Simulation summary

Compound; Symmetry; Case; Method; Result; measured
CoPtSi2; P21; (001) surface, 14.4 Å film; PBE; work function 4.98 eV; -
Ge2Si; I-4m2; Sb substituting for Ge (next to 4 Ge), 1 in 20; PBEsol; "calculated widest gap near the Fermi level 0.452 eV; calculated gap between filled and empty levels 0.000 eV"; -
trigonal MoW₂; #164; (10-10) surface, 15.4-Å-thick slab; PBEsol; work function 4.41 eV; -
tetradymite-type Sb₂SeTe₂; -; 2D sheet, 3-layer slab; HSE06; calculated band gap 0.43 eV; bulk Sb2SeTe2 (R-3m): band gap 0.34 eV (296 K, optical transmission)